First-principles data

strained cells' levels (r²SCAN, without spin-orbit coupling) gives Sr3P14 (space group P21/c) a deformation potential Ξ of the conduction band of 1.6 eV. HSE06 predicts that Cu2MgIn2S5 (space group Cm) has an E_form of -0.81 eV per atom. r2SCAN predicts that CsCl-type CaPd (space group Pm-3m) has a shear modulus μ of 23 GPa and an E of 61 GPa. r²SCAN+rVV10 predicts that Cu3VTe2Se2 (space group Cmm2) has a magnetic moment per atom of 0.00 μB per atom. In experiments on CaSnO3 (R-3), the band gap is 4.4 eV (powder, optical absorption). DD-r²SCANH with spin-orbit coupling predicts that CaSnO3 (space group R-3) has a calculated band gap E_g of 6.17 eV. r2SCAN gives the (012) Mn3Fe surface (space group Pmmm) a vacuum work function of 4.46 eV. HSE06 gives AlGeP (space group P3m1) a N_v*K* for holes (HSE06) of 2.0, a HSE06 hole effective mass along the lightest direction of 0.20 m_0, a largest principal hole effective mass (HSE06) of 6.42 m_0, a minimum vertical separation between the two highest valence bands near the VBM (HSE06) of 0.17 eV, an assured valence-band Fermi surface complexity factor N_v*K* from HSE06 of 2.0 and an assured DOS mass m_d* for holes from HSE06 of 0.46 m_0. r2SCAN gives AgZnGaSe3 (space group C2221) a mass per unit volume of 5.51 g/cc, an energy above the convex hull of competing phases of 13 meV per atom and a cohesion energy of 3.09 eV per atom. r2SCAN predicts that Sc5Se8 (space group C2/m) has a magnetic moment per atom of 0.00 μB per atom. Experimentally, BiPO4 (P21/c) has a band gap of 4.49 eV (powder, diffuse reflectance). HSE06 predicts that monazite-type bismuth(III) phosphate has a calculated band gap E_g of 5.35 eV. r²SCAN0 gives Hf2TiO6 (space group P21/c) a magnetic moment per atom of 0.00 μB per atom. r2SCAN predicts that the (001) Sc2V3O8 surface (space group C2/m) has a vacuum work function of 3.71 eV. r2SCAN gives In3PTe3 (space group Pmn21) a V/N of 33.5 Å3/atom. r2SCAN gives the (110) surface of Mn2Co4NiSiB2 (space group P4/mbm) a vacuum work function of 4.56 eV. r2SCAN predicts that V6NiGe (space group Pm-3) has a magnetic moment per atom of 0.39 μB per atom. r²SCAN+rVV10 gives Cs2PbO2 (space group P-1) a mass per unit volume of 6.07 g/cc, an energy above the convex hull of competing phases of -15 meV per atom and a cohesion energy of 3.50 eV per atom. HSE06 predicts that SrCa2O3 (space group P-3m1) has a calculated direct band gap of 5.31 eV. HSE06 gives Sr2MgTeO6 (space group C2/m) a calculated band gap E_g of 4.64 eV. HSE06 gives double perovskite calcium magnesium tungstate a calculated direct band gap of 5.05 eV, a calculated band-gap energy (incl. SOC) of 4.88 eV, a mass per unit volume of 5.52 g/cc and an energy above the convex hull of competing phases of -7 meV per atom. r²SCAN+rVV10 gives double perovskite NaLa2TaO6 a V/N of 13.7 Å3/atom. r2SCAN gives Y3ScS6 (space group Pnnm) an E_form of -2.35 eV per atom. r²SCAN+rVV10 predicts that Na2Ba3 (space group I4/mmm) has a bulk modulus of 8 GPa. r²SCAN+rVV10 predicts that the (211) Sc3SbO surface (space group Pm-3m) has a surface energy γ of 1.10 J/m2. r2SCAN gives Ho3FeO6 (space group R-3) a bulk modulus of 165 GPa. Measurements on Ca3BN3 (P4/mmm) find a volume of 14.78 Å³/atom (diffraction). r²SCAN+rVV10 predicts that Ca3BN3 (space group P4/mmm) has a V/N of 14.4 Å3/atom. r2SCAN predicts that CuIn3P2S2 (space group Fmm2) has a magnetic moment per atom of 0.00 μB per atom. r2SCAN gives NaPdF3 (space group P-1) a magnetic moment per atom of 0.00 μB per atom. r²SCAN, with independent particles gives AlTi4ON2 (space group P63/mmc) a film k at 365 nm of 2.13 and a n_film(365 nm) of 1.56. r2SCAN gives the (301) NaAu4In2 surface (space group I4/mcm) a surface energy γ of 0.68 J/m2. Boltzmann transport at a constant relaxation time (r²SCAN's bands fitted to HSE06's, with spin-orbit coupling) gives BaGe2O5 (space group Cmce) (temperature: 600, bands: hse06, doping: 19) a thermoelectric power from the band structure alone for 10¹⁹ electrons/cm³ at 600 K of -249 μV/K, a m*_cond (10¹⁹ electrons/cm³, 600 K) of 0.34 m_0, an n-type complexity factor N_v*K* at 600 K and n = 10¹⁹ cm⁻³ of 1.0, an n-type PF_max (600 K, τ = 10 fs) of 7.2 μW/(cm K²), a best-axis power factor S²σ at optimal electron doping at 600 K for a relaxation time of 10 fs of 8.3 μW/(cm K²) and an n-type power factor anisotropy at 600 K (best-axis peak over worst-axis value at the same doping) of 1.6. r2SCAN predicts that Ag3ZnIn (space group P213) has a magnetic moment per atom of 0.00 μB per atom. HSE06 gives Y2TiO5 (space group Pnma) a HSE06 lattice thermal conductivity along the most conductive direction at room temperature of 3.82 W/(m K).